{"compound": "monoclinic Ba₂SrHf₃O₉", "space_group": "P2/m", "system": "neutral hafnium-site vacancy (VHf) (site 1 of 2), 30-atom simulation cell, with respect to the elemental phases", "method": "GGA-PBEsol", "formation energy E_f [eV]": 17.47}
{"compound": "tetragonal HgBa₂CuO₄", "space_group": "P4/mmm", "system": "neutral mercury-site vacancy (VHg), 32-atom supercell", "method": "GGA-PBEsol", "remark": "doubtful", "density of states N(E) averaged over approximately EF ± 0.4 eV [states/eV per atom]": 0.258}
{"compound": "tetragonal WGe₂ (tungsten digermanide)", "space_group": "I4/mmm", "system": "neutral germanium-site vacancy (VGe), 27-atom supercell", "method": "DFT-LDA", "density of states N(E) averaged over approximately EF ± 0.4 eV [states/eV per atom]": 0.375}
{"compound": "orthorhombic Li₄AlTaO₆(010)", "space_group": "Amm2", "system": "15.5 Å slab", "method": "DFT-LDA", "E_vac − E_CBM [eV]": 2.36}
{"compound": "monoclinic Mo₂S₃Se", "space_group": "C2/m", "system": "2D sheet, number of layers: 1", "method": "HSE06@PBE", "remark": "doubtful", "ionisation energy [eV]": 5.67}
{"compound": "monoclinic ScBAs₂", "space_group": "Cm", "system": "tin incorporated on the scandium sublattice (SnSc) (12-fold site), substituted fraction x = 1/9", "method": "r2SCAN meta-GGA", "remark": "doubtful: it includes the strain energy of another functional's geometry", "energy of substitution [eV]": 3.11}
{"compound": "orthorhombic Zr₃CN₂(010)", "space_group": "Immm", "system": "9.3 Å slab", "method": "DFT-LDA", "work function Φ [eV]": 2.63}
{"compound": "hexagonal Re₇B₃", "space_group": "P6₃mc", "system": "neutral rhenium-site vacancy (VRe) (site 1 of 3), 40-atom supercell", "method": "r2SCAN meta-GGA", "density of states N(E) averaged over approximately EF ± 0.4 eV [states/eV per atom]": 0.471}
{"compound": "MgZnSe₂", "system": "(112̄0)-oriented film, approximately 8 Å thick, with O on the outermost Se sites", "method": "GGA-PBEsol", "calculated Eg (direct) [eV]": 2.213}
{"compound": "monoclinic TaGeSi", "space_group": "C2", "method": "GGA-PBEsol", "density of states N(E) averaged over approximately EF ± 0.2 eV [states/eV per atom]": 0.391}
{"compound": "Pt2Si3", "space_group": "P63/mmc", "method": "PET-OMat-S (machine-learned potential)", "V/N [Å3/atom]": 16.3}
{"compound": "stannite CZTS", "system": "neutral tin-site vacancy (VSn), 32-atom simulation cell, with respect to the elemental phases", "method": "PET-OMat-S+D3(BJ) (machine-learned potential)", "formation energy E_f [eV]": 3.56}
{"compound": "Pb5Se3Te2", "space_group": "C2/m", "system": "(100) surface, 12.9 Å film", "method": "GGA-PBE", "surface formation energy [J m-2]": 0.33}
{"compound": "gaspéite (nickel carbonate)", "system": "chromium incorporated on the nickel sublattice (CrNi), substituted fraction x = 1/8", "method": "GGA-PBEsol", "remark": "doubtful: the moment doesn't fit the electron count, so bands are partly filled on this k-mesh", "total magnetic moment per cell [Bohr magnetons]": 1.623, "largest single-site spin moment (m_max) [Bohr magnetons]": 2.857}
{"compound": "orthorhombic Pd₂GeSi(100)", "space_group": "Pmn2₁", "system": "5.1 Å slab", "method": "SevenNet-l3i5 (machine-learned potential)", "surface formation energy [J m-2]": 0.98}
{"compound": "LiMgPtSn", "space_group": "F-43m", "measured": "a = 6.368 Å (powder X-ray diffraction)", "method": "GGA-PBEsol", "cell parameter a [Å]": 6.415, "crystallographic density Dx [g/cc]": 8.679, "average nearest-neighbor distance ⟨dNN⟩ [Å]": 2.778, "shortest interatomic distance [Å]": 2.778}
{"compound": "trigonal NbWSSe₃", "space_group": "P3m1", "method": "optB86b-vdW", "remark": "doubtful", "density of states N(E) averaged over approximately EF ± 0.4 eV [states/eV per atom]": 0.414}
{"compound": "cubic BeCo₂Si", "space_group": "Fm3̄m", "method": "PW91", "remark": "doubtful", "density of states N(E) averaged over approximately EF ± 0.4 eV [states/eV per atom]": 0.402}
{"compound": "LaPd2Ga3", "space_group": "P6/mmm", "system": "neutral Ga interstitial, 36-atom cell", "method": "r2SCAN meta-GGA", "density of states N(E) averaged over approximately EF ± 0.4 eV [states/eV per atom]": 0.350}
{"compound": "rhombohedral BiSbSe₂Te", "space_group": "R3m", "system": "2D sheet, 2-layer stack", "method": "PBEsol+D3", "E_vac − E_CBM [eV]": 4.60}
{"compound": "tetragonal CuInTe₂ (copper indium telluride)", "space_group": "I4̄2d", "system": "(110) surface plane, 6.5 Å slab", "method": "GGA-PBEsol", "E_vac − E_CBM [eV]": 4.59}
{"compound": "rhombohedral ZnAl₆", "space_group": "R3̄m", "system": "iron incorporated on the aluminum sublattice (FeAl) (site 1 of 3), substituted fraction x = 1/24", "method": "GGA-PBE", "energy of substitution [eV]": -0.15}
{"compound": "trigonal InAl₃N₄", "space_group": "P3m1", "system": "silicon incorporated on the aluminum sublattice (SiAl) (site 1 of 3), substituted fraction x = 1/12", "method": "optB86b-vdW", "remark": "doubtful", "total magnetic moment per cell [Bohr magnetons]": 0.117, "largest single-site spin moment (m_max) [Bohr magnetons]": 0.013}
{"compound": "Hf2CH", "space_group": "R-3m", "system": "O substituting for C, 1 in 7", "method": "rSCAN", "density of states N(E) averaged over approximately EF ± 0.4 eV [states/eV per atom]": 0.405}
{"compound": "rock salt lead sulfide", "measured": "smallest direct gap 0.41 eV (rocksalt, 300 K)", "method": "GGA-PBE", "calculated Eg (direct) [eV]": 0.503}
{"compound": "trigonal In₂AlAs₂Sb", "space_group": "P3m1", "system": "germanium incorporated on the antimony sublattice (GeSb), substituted fraction x = 1/4", "method": "DFT-LDA", "remark": "doubtful", "total magnetic moment per cell [Bohr magnetons]": 0.001, "largest single-site spin moment (m_max) [Bohr magnetons]": 0.000}
{"compound": "orthorhombic Sn₂S₃Se", "space_group": "Imm2", "system": "bromine incorporated on the selenium sublattice (BrSe), substituted fraction x = 1/4", "method": "DFT-LDA", "remark": "doubtful: it includes the strain energy of another functional's geometry", "energy of substitution [eV]": -0.75}
{"compound": "tetragonal TiMoFe₂", "space_group": "P4/mmm", "method": "EAM (force field)", "C44 [GPa]": 96.76, "Poisson's ratio (Hill)": 0.302, "polycrystalline longitudinal sound velocity [km s⁻¹]": 5.888, "polycrystalline shear wave velocity [km s⁻¹]": 3.134, "Debye temperature (elastic) [K]": 434.8}
{"compound": "In2AlPAs2", "space_group": "P3m1", "system": "Pb substituting for In (next to 1 As and 3 P), 1 in 8", "method": "PBEsol+D3(BJ)", "remark": "doubtful: it includes the strain energy of another functional's geometry", "energy of substitution [eV]": 1.48}
{"compound": "Hf2Ti2NbC3N2", "space_group": "Imm2", "method": "r2SCAN+rVV10", "calculated Eg [eV]": 0.00}
{"compound": "monoclinic Sb₄As₃Br₃", "space_group": "C2/m", "system": "2D sheet, number of layers: 1", "method": "PBE+D3(BJ)", "work function Φ [eV]": 4.93}
{"compound": "monoclinic ZrTi₅N₆(010)", "space_group": "C2/m", "system": "13.7 Å slab", "method": "GGA-PBE", "work function Φ [eV]": 3.18}